Simulation summary

3R-CoAgO2 by BLYP → volume 11 Å3/atom
rock-salt NaBr in Fm-3m by PBEsol+SOC → directional harmonic mean hole mass ⟨1/m_h*⟩⁻¹ 0.905 m₀
Sr2RuSnO6 in P4/mmm by DFT (LDA) → length of lattice vector a 5.649 Å, unit-cell parameter c 3.866 Å, ρ 6.609 g/cm³, mean nearest-neighbour distance 2.119 Å
Nb3Ti2HfN6 in C2/m by SevenNet-0 (machine-learned potential) → volume 11 Å3/atom
MgGe2ZnO4 in P3m1 by DFT-PBEsol → directional harmonic mean hole mass ⟨1/m_h*⟩⁻¹ 1.231 m₀
GaSc5N6 in P2/m, lattice parameters set to Sc5InN6 values by DFT-PBEsol → mean nearest-neighbour distance 2.230 Å, Ga-site bond length averaged over the 6 nearest neighbours 2.233 Å
LiInO in P4/mmm by DFT-PBE → density of states within about 0.4 eV of the Fermi energy 0.166 states/eV per atom
WTaSe2Te2 in P3m1, (0001) biaxial strain, ε = -0.75% by DFT-PBEsol (remark: doubtful) → density of states within about 0.4 eV of the Fermi energy 0.474 states/eV per atom
W2NbTaS8 in P1, (100) biaxial strain, ε = -1% by r²SCAN+D3(BJ) (remark: doubtful: the average over energy may be far from the value at the Fermi level itself, and can even change the other way) → density of states within about 0.4 eV of the Fermi energy 0.383 states/eV per atom
MoWN2 in P3m1, (10-10) biaxial strain, ε = -3% by DFT (LDA) → E(ε) − E(0) 26.90 meV/atom, avg. in-plane stress (+ = tension) -9.807 GPa
FePd in Pm-3m by DFT (r2SCAN) (remark: not the ground state) → density of states within about 0.2 eV of the Fermi energy 1.075 states/eV per atom, Fermi-surface average of v_F 3.496 10⁵ m/s, near-E_F spin polarization -72.79 %, maximum atom-resolved spin moment 3.308 μB; vs measured: FePd (CuAu (L1_0) type, ordered, P4/mmm): ordered moment = 2.9 μB (for Fe, extrapolated to 0 K, neutron diffraction and magnetization)
CuNa2LiSe2 in P-6m2, (0001) biaxial strain, ε = -1% by DFT-PBEsol → out-of-plane strain ε_⊥ for the (0001) orientation 0.996 %
NbVCN in R3m, (0001) biaxial strain, ε = -2.4% by DFT-PBE → calculated band gap 0.0 eV
Cr2ZnO4 in I41/amd by MACE-MPA-0 (machine-learned potential) (remark: doubtful; without LO-TO splitting) → highest optical phonon frequency at Γ 610 cm-1; vs measured: Cr2ZnO4 (cubic spinel, Fd-3m): highest zone-centre phonon = 688 cm⁻¹ (single crystal, 300 K, Raman scattering)
Ni5Fe2Pt3 in P4/mmm by DFT-PBE → density of states within about 0.2 eV of the Fermi energy 1.105 states/eV per atom, near-E_F spin polarization -37.11 %, maximum atom-resolved spin moment 2.887 μB
Hf3ZrCN3 in R3m, +1% uniaxial strain along [0001], other dimensions held by DFT (r2SCAN) → density of states within about 0.2 eV of the Fermi energy 0.281 states/eV per atom
β-Y2Si2O7 in C2/m, +1.5% uniaxial strain along [010] by MACE-MPA-0 (machine-learned potential) → volume 14 Å3/atom; vs measured: unstrained Y2Si2O7 (C2/m): volume = 12.92 Å³/atom (280 K, diffraction)
Mo5ZrN6 in C2/m, (001) biaxial strain, ε = +1.6% by DFT (LDA) → density of states within about 0.4 eV of the Fermi energy 0.406 states/eV per atom
WSSe, 2D slab by MACE-MPA-0 (machine-learned potential) (remark: without LO-TO splitting) → highest optical phonon frequency at Γ 398 cm-1
WMoS4, sheet, +1.5% uniaxial strain in its plane, at right angles to a shortest lattice vector, other dimensions held by GFN1-xTB (tight binding) → conduction-band effective mass 0.47 m₀
NbFePb2O6 in Pmm2, moments aligned ferromagnetically by DFT-PBEsol → length of lattice vector a 3.941 Å, unit-cell parameter b 7.905 Å, unit-cell parameter c 3.973 Å, ρ 8.842 g/cm³, mean nearest-neighbour distance 2.065 Å; vs measured: PbNb0.5Fe0.5O3 (alloy, rhombohedral perovskite, R3m): density = 8.47 g/cm³ (ceramic, 298 K, X-ray density, X-ray diffraction)
Sr2HfTiO6 in P4/mmm by DFT-PBEsol → E_form -3.4 eV/atom
CrLiGe3O8 in Pc by PBE+U → total magnetic moment per atom 0.2 μB per atom
Zr4Al3 in P6/mmm, +2.4% biaxial strain in the (0001) plane by CHGNet 0.3.0 (machine-learned potential) → volume 20 Å3/atom
Sn3Si5 in Cm, -1.2% axial strain in the [100] direction by DFT (LDA) → volume 24 Å3/atom
AlB2-type NbB2 in P6/mmm by DFT-PBE → density of states within about 0.2 eV of the Fermi energy 0.345 states/eV per atom, Fermi-surface average of v_F 8.115 10⁵ m/s, arithmetic mean of the Voigt and Reuss shear moduli 205.8 GPa, Young's modulus (Voigt–Reuss–Hill average) 498.6 GPa, C11 592.5 GPa, C12 120.0 GPa; vs measured: Young's modulus = 630 GPa
SnGeS2 in R-3m by MACE-MPA-0 (machine-learned potential) → lowest zone-center optical phonon frequency (negative if imaginary) -56.00 cm-1
BiPb in R-3m by SevenNet-0 (machine-learned potential) → volume 32 Å3/atom
NiTiSi in F-43m by DFT-PBEsol → directional harmonic mean hole mass ⟨1/m_h*⟩⁻¹ 1.139 m₀, arithmetic mean of the Voigt and Reuss shear moduli 100.1 GPa, Young's modulus (Voigt–Reuss–Hill average) 251.2 GPa, C11 288.4 GPa, C12 111.5 GPa
MoTe2, 2D slab, biaxially strained in plane by -2.4% by Stillinger-Weber (force field) (remark: without LO-TO splitting) → highest optical phonon frequency at Γ 329 cm-1
α-CsSO2F in Pnma, -1% biaxial strain in the (001) plane by DFT-PBEsol → length of lattice vector a 8.778 Å, unit-cell parameter b 6.256 Å, unit-cell parameter c 7.893 Å, ρ 3.310 g/cm³, mean nearest-neighbour distance 1.852 Å, d_min(F–first shell) 1.753 Å; vs measured: CsSO2F (Pnma): a = 7.91, b = 6.661, c = 7.989 Å (powder, on the paper's own axes)
AgK2F4 in C2/m by PBE+D3(BJ) (remark: doubtful: it includes the strain energy of another functional's geometry) → E_form -2.1 eV/atom